First-principles data

Crystal & Symmetry & System & lab value & Functional & Volume per atom [Å³/atom] \\
\hline
triclinic ordered Ga2Te1.5Se1.5 & P1, No. 1 & - & - & DFT-r2SCAN & 28.9 \\
hexagonal lanthanum(III) oxide & P-3m1, No. 164 & (10-10) in-plane biaxial strain of +2.4% & unstrained La2O3 (Ia-3): volume = 18.62 Å³/atom (diffraction) & rVV10 & 17.2 \\